First-principles data

Calculations on double perovskite La₂CoIrO₆ with HSE yield a calculated least direct gap of 1.31 eV, a density of 8.30 g/cm³ and an energy above competing phases of -8 meV/atom. In experiments on it, the band gap is 0.26 eV (thermal activation of resistivity).
Calculations on orthorhombic Lu₂H₃As₃O₉ in Pnma with r²SCAN yield a calculated least direct gap of 4.37 eV.
Calculations on CdIn4As4Se in Cm with HSE yield a calculated least direct gap of 0.51 eV.
Calculations on BaTi2O5 in Pnma with HSE yield a calculated least direct gap of 4.87 eV, a density of 4.71 g/cm³ and an energy above competing phases of -14 meV/atom. Measurements on BaTi2O5 (monoclinic, C2) find a density of 5.2 g/cm³ (single crystal).